Simulation summary

## YCuSn [P63mc]
HISS results
mean atomic volume: 21.6 A^3/atom

## SrSnO3 [Imma]
LDA results
mean atomic volume: 13.1 A^3/atom
measured: SrSnO3 (Pnma): volume 13.13 Å³/atom (diffraction)